| compound | symmetry | case | method | remark | result | experimental value |
|---|---|---|---|---|---|---|
| AgCoSi$_2$ | Pmc2$_1$, No. 26 | under biaxial strain of -3% in the (100) plane, other dimensions fixed | LDA | - | electronic density of states near the Fermi level (within about 0.2 eV) 0.332 states/eV per atom | - |
| Si$_3$Ge$_2$Sn | Imm2, No. 44 | under biaxial strain of +2.4% in the (001) plane, other dimensions fixed | PBEsol | doubtful: the gap is so narrow that the bands may be crossed or inverted | calculated E$_{gap}$ 0.02 eV | - |
| ZrSSe | - | sheet, +2% biaxial strain in its plane | PBEsol | - | hole conductivity effective mass (directional harmonic mean) 0.202 m0; energy relative to the unstrained structure 7.474 meV per atom; average in-plane stress (tensile positive) 1.623 N/m | - |
| TiHf$_2$S$_6$ | - | sheet, under an in-plane biaxial strain of +1.5% | PBE | - | energy relative to the unstrained structure 4.962 meV per atom; average in-plane stress (tensile positive) 1.399 N/m | - |
| ordered Ge$_{0.2}$Si$_{0.8}$ | R3m, No. 160 | [11-20] axis strained uniaxially by -1.5% | PBEsol | - | energy relative to the unstrained structure 2.249 meV per atom; longitudinal stress in uniaxial tension (+) or compression (−) -2.368 GPa | - |
| Co$_6$TaTi | P4/mmm, No. 123 | - | PET-OMat-S (machine-learned potential) | - | ΔH$_f$ -0.25 eV per atom | - |
| Al$_2$GaInS$_6$ | R3, No. 146 | - | MACE-MPA-0 (machine-learned potential) | - | B$_0$ 83 GPa | - |
| HfSTe | P3m1, No. 156 | uniaxial ε_[11-20] = +2%, ε$_⊥$ = 0 | PBE+D3(BJ) | - | average nearest-neighbor distance 2.646 angstrom; minimum first-shell distance around S 2.531 angstrom; longest S bond length in the first coordination shell 2.541 angstrom | - |
| Mn4N | Pm-3m | -2.4% biaxial strain in the (111) plane | PBE | doubtful | magnetic moment per atom 0.33 μ_B/atom | unstrained Mn4N (ε, Pm-3m): saturation moment per atom = 0.228 μB (77 K, magnetic measurement) |
| FeRuBi$_2$O$_6$ | R3, No. 146 | [0001] axis strained uniaxially by -1.6% | PBE | doubtful | magnetic moment per atom 0.39 μ_B/atom | - |
| VCr$_2$As$_2$I$_2$ | C2/m, No. 12 | under biaxial strain of -2% in the (001) plane | PBEsol | doubtful: the run may have ended in a false, metastable or unconverged electronic or spin state | V/N 21.3 Å³/atom | - |
| α-LiMgN | F-43m, No. 216 | - | LAK | - | V/N 10.1 Å³/atom | - |
| SiSSe | P3m1 | on the lattice of GeSSe | PBE0 | - | calculated lowest direct band-gap energy E$_{dir}$ 2.951 eV | - |
| NiPtCoFe | Pmmm, No. 47 | under biaxial strain of -1.6% in the (001) plane | SCAN | - | calculated E$_{gap}$ 0.00 eV | - |
| hcp Li | P63/mmc | - | PBE | - | V/N 20.2 Å³/atom | volume = 21.34 Å³/atom (78 K, diffraction) |
| Ga$_5$Co$_2$Ru$_3$ | R-3m, No. 166 | - | PBEsol | doubtful | electronic density of states near the Fermi level (within about 0.2 eV) 0.581 states/eV per atom | - |
| calcite (calcium carbonate) | - | - | PBE | - | electron effective mass 1.81 m0 | - |
| rhombohedral ordered InGa0.5Al0.5O3 | R3, #146 | +1.2% (0001) biaxial strain | PBEsol | - | V/N 11.0 Å³/atom | - |
| MoZrCN | P3m1, No. 156 | - | PBEsol | - | electronic density of states near the Fermi level (within about 0.2 eV) 0.690 states/eV per atom; average v$_F$ 3.250 10⁵ m/s | - |
| VS$_2$ (vanadium disulfide) | - | sheet | LDA | - | work function Φ 6.23 eV | - |
| InAu2PbSn2 | R3m | - | LDA (VWN) | - | electronic density of states near the Fermi level (within about 0.2 eV) 0.370 states/eV per atom | - |
| Ni2RuCuAl2 | P-4m2 | - | PBEsol | - | V/N 14.7 Å³/atom | - |
| HfZr3O8 | Pmm2 | +3% biaxial strain in the (010) plane, other dimensions held | PBEsol | - | energy relative to the unstrained structure 24.02 meV per atom; half-trace of the in-plane stress tensor (compression negative) 10.39 GPa | - |
| NbTaCN | Pm, No. 6 | [100] axis strained uniaxially by +3% | LAK | - | calculated E$_{gap}$ 0.00 eV | - |
| Ge$_3$Pb$_5$O$_8$ | Imm2, No. 44 | - | HSE06 | - | calculated E$_{gap}$ 1.40 eV | - |
| CsCl-type thallium chloride | - | - | PBEsol | doubtful | ε$_s$ 54.8 | static permittivity = 31.9 (dielectric measurement at 2 MHz) |
| NiFeCdO$_4$ | Cmcm, No. 63 | - | r2SCAN | - | magnetic moment per atom 0.29 μ_B/atom | - |
| AlP | R-3m | - | PET-MAD-S 1.6+D3(BJ) (machine-learned potential) | - | modulus of rigidity (Hill average) 39.37 GPa; Young's modulus E in the Hill approximation 102.0 GPa; single-crystal elastic constant C11 140.1 GPa; single-crystal elastic constant C12 51.02 GPa; single-crystal elastic constant C13 44.60 GPa; single-crystal elastic constant C33 190.1 GPa | - |
| PtSnS$_4$ | P-3m1, No. 164 | under biaxial strain of +1% in the (0001) plane | HSE06 | - | calculated lowest direct band-gap energy E$_{dir}$ 1.947 eV | - |
| SrRuO$_3$ (SRO) | I4/mcm, No. 140 | - | PET-OMat-S (machine-learned potential) | - | V/N 12.4 Å³/atom | SrRuO3 (Pnma): volume = 12.08 Å³/atom (diffraction) |
| Na2Te | P63/mmc | at 0.5 GPa | MACE-MPA-0+D3(BJ) (machine-learned potential) | - | B$_0$ 30 GPa | - |
| fcc actinium | - | - | optB86b-vdW | doubtful | average v$_F$ 3.826 10⁵ m/s | - |